Calculated properties

(100)-oriented CdHg4Te5 surface (I-4m2, No. 119), film thickness 7.1 Å by PBEsol+D3 → electron affinity 3.79 eV
MgAl2O4 spinel by PBEsol → calculated density 3.549 g/cm^3, nearest-neighbor distance averaged over all atoms 1.926 angstrom, lattice parameter along the a axis 8.106 angstrom, average distance between Mg and its 4 nearest neighbours 1.944 angstrom [observed: density = 3.6 g/cm³ (spinel, 298 K), a = 8.08 Å]
zinc-blende InSb (F-43m), Pb substituting for In, 1 in 16 by PBE → computed energy separation between the highest filled and lowest empty states 0.000 eV
ZrCuSiAs (P4/nmm, No. 129), neutral point defect V_Cu, 32-atom host supercell by PBEsol → average DOS within approximately ±0.4 eV of the Fermi level 0.200 states/eV per atom
Ba4Se3S5 (P1), Cl substituting for S (site 4 of 5), 1 in 15 by PBE+D3(BJ) (remark: doubtful: it includes the strain energy of another functional's geometry) → ΔE_sub -1.10 eV
(111)-oriented L1₂-ordered AgPt3 surface, film thickness 4.5 Å by PBEsol → average DOS within approximately ±0.2 eV of the Fermi level 1.271 states/eV per atom
(110)-oriented MgZnO2 surface (P4/mmm, No. 123), film thickness 12.6 Å by LDA → computed band gap 1.42 eV [observed: MgZnO2 (alloy, P63mc): band gap = 4.5 eV (film)]
Co2NiSi6 (P-3m1, No. 164), neutral point defect V_Si (next to 1 Co and 3 Ni), 36-atom host supercell, chemical potentials taken from the elemental phases by PET-OMat-S (machine-learned potential) → ΔE_f 1.77 eV
(10-10)-oriented wurtzite GaP surface (P63mc, No. 186), film thickness 10.0 Å by PBE0@PBE → computed band gap 2.82 eV [observed: GaP (P63mc): band gap = 2.19 eV (nanostructure, film, 10 K, photoluminescence excitation)]
Cd2YBiO4Br2 (Pm, No. 6) by PBE0@PBE → computed widest gap in the density of states around E_F 4.695 eV, computed energy separation between the highest filled and lowest empty states 4.695 eV
(100)-oriented LaSbTe surface (P4/nmm, No. 129), film thickness 8.8 Å by PBE → IP 4.44 eV
CoRu (P4/mmm, No. 123) by PBEsol (remark: doubtful) → magnetic moment per atom 0.18 μB per atom